Calculated properties

RbLiSe (P4/nmm), (100) surface, 6.8 Å film; HSE; calculated minimum direct band gap 2.802 eV
HgPSb (11-20) surface (P3m1), 7.7 Å thin film; GGA-PBEsol; calculated minimum direct band gap 0.397 eV
Cl₂FrK (R-3m); GGA-PBEsol; calculated minimum direct band gap 4.512 eV
Hg3Se2Te (Cc), (010) surface, 13.3 Å film; r²SCAN; calculated minimum direct band gap 0.495 eV
Al6PAs5 (C2); TASK; calculated minimum direct band gap 2.428 eV
TiSnPtS6 (R3), sheet, 3 layers; HSEsol (remark: doubtful: the cells may differ in a second way, such as a distortion that only some of them made, so their differences needn't come from the stated change); calculated minimum direct band gap 1.788 eV
ScWN3 (P21/m), (010) surface, 5.2 Å film; GGA-PBEsol; calculated minimum direct band gap 1.125 eV
Br₂Cl₄K₂S (101) surface (I4/m), 17.0 Å thin film; HSEsol; calculated minimum direct band gap 2.672 eV
WSb2S (C2/m), (110) surface, 12.5 Å film; HSE (remark: doubtful: the gap is so narrow that the bands may be crossed or inverted); calculated minimum direct band gap 0.353 eV
Cu2ZnBr4 (I-42m), (101) surface, 10.0 Å film; HSEsol; calculated minimum direct band gap 3.184 eV
Ba2InPbP (P21/m), (010) surface, 4.7 Å film; r²SCAN; calculated minimum direct band gap 0.620 eV
ordered Mg₀.₅Zn₀.₅O (100) surface (P4/nmm), 6.0 Å thin film; r²SCAN; calculated minimum direct band gap 1.336 eV; vs experimental value: Mg0.5Zn0.5O (alloy, P63mc): band gap = 4.5 eV (film)
AlBiTe₃ (P2₁/m); HISS+SOC; calculated minimum direct band gap 0.247 eV
Al₃AsSb₂ (100) surface (I-4m2), 8.5 Å thin film; HSE; calculated minimum direct band gap 1.682 eV
WMo2Se4Te2 (Cm), sheet, 1 layer; HSE06+D3(BJ); calculated minimum direct band gap 1.786 eV
Al₂GaN₃, (010)-cut slab, roughly 14 Å in thickness, a {110} face of the cubic parent, outermost aluminum substituted with indium; HSE; calculated minimum direct band gap 2.572 eV